How well do first-principles methods describe CsC4O3SF9 (P21)?

Volume. In the lab it is 14.69 Å³/atom (173 K, diffraction). Calculations give 14 Å³/atom with r2SCAN+rVV10.